First-principles data

Formula; Space group; Case; Theory; Remark; Formation energy [eV per atom]; experiment
ordered CdSe0.5Te0.5; P4/nmm, tetragonal; -; DFT-PBEsol; -; -0.3; -
ordered Hf2.5Zr0.5Fe; Cm, monoclinic; -; DFT-PBEsol; -; -0.2; -
Cu2HfSe3; P21/m; sheet, 1 layer; vdW-DF-C09; doubtful: it includes the strain energy of another functional's geometry; -0.6; -
AuAlSeS; Cm, monoclinic; -; hybrid DFT (HSE06); -; -0.7; -
ordered Zr0.8Ti0.2N; I4/m, tetragonal; -; DFT (r2SCAN); -; -1.9; -
LaScCu4; P6/mmm, hexagonal; -; DFT (r2SCAN); -; -0.2; -
TlCdF2Br; P4mm, tetragonal; sheet, 1 ML; DFT (LDA); doubtful: it includes the strain energy of another functional's geometry; -1.5; -
La2Si2O7; P4_32_12, tetragonal; -; r²SCAN+D3(BJ)-ATM; doubtful: it includes the strain energy of another functional's geometry; -3.5; -
CsCuAs; C2/m, monoclinic; -; DFT (LDA); -; -0.3; -
Ru5Ir4; I4/mmm; -; PET-MAD-S 1.6 (machine-learned potential); -; 0.0; -
ScAu2Zn2Ga; P-3m1, trigonal; -; DFT-PBEsol; -; -0.4; -
Ga3PAs2; Cmc21; -; BEEF-vdW; doubtful: it includes the strain energy of another functional's geometry; -0.3; -
ordered Cs1.5Na0.5LaRuO6; P-4m2, tetragonal; -; SevenNet-l3i5 (machine-learned potential); -; -1.6; -
ordered Ta1.25Nb0.75C; Cm, monoclinic; -; DFT-PBEsol; -; -0.6; -
Cs3RbPt2Bi4; Amm2; -; PET-OMat-S (machine-learned potential); -; -0.3; -
GaAl5; P-3m1; -; DFT (r2SCAN); -; 0.0; -
Zr6C3N2; C2/m, monoclinic; -; SevenNet-l3i5 (machine-learned potential); -; -1.2; -
Sc3Al2As3Se3; Pmm2, orthorhombic; -; LAK; -; -1.0; -
CsCuS; Cmcm, orthorhombic; -; PET-OMat-S (machine-learned potential); -; -0.8; -
breyite (CaSiO3); P-1; -; SevenNet-l3i5+D3(BJ) (machine-learned potential); -; -3.1; formation enthalpy -1635 kJ/mol (298 K, Kubaschewski's thermochemical tables)
Be3N2; P6_3/mmc, hexagonal; -; hybrid DFT (HSE06); -; -1.1; formation enthalpy -136.5 kcal/mol (β, hexagonal, 298 K)
Hf3Zr2S4Se6; Cm; -; r²SCAN+D3(BJ)+SOC; doubtful: it includes the strain energy of another functional's geometry; -1.7; -
Pd3CuIn2; P4/mmm; -; DFT-PBEsol; -; -0.4; -
MoReS4; Cm; -; r²SCAN+rVV10+SOC; doubtful: it includes the strain energy of another functional's geometry; -0.8; -
CsAuC2; P4/mmm, tetragonal; -; DFT-PBEsol; -; 0.2; -
RhPd2In6; P-3m1, trigonal; -; hybrid DFT (HSE06); doubtful: it includes the strain energy of another functional's geometry; -0.5; -
Ag2GeSbS4; Pmn2_1, orthorhombic; -; r²SCAN+D3(BJ)-ATM; -; -0.2; -
CdZn3O4; R-3m; -; PBEsol+D3; doubtful: it includes the strain energy of another functional's geometry; -1.4; -
MgLa2N2; I4/mmm; -; PET-OMat-S (machine-learned potential); -; -1.1; -
SnZrBr6; R-3, rhombohedral; -; PET-OMat-S (machine-learned potential); -; -1.3; -
Ag2Au6InSb; C2, monoclinic; -; vdW-DF-cx; -; 0.0; -
ScZr8; P6/mmm; -; r²SCAN+SOC; doubtful: it includes the strain energy of another functional's geometry; 0.0; -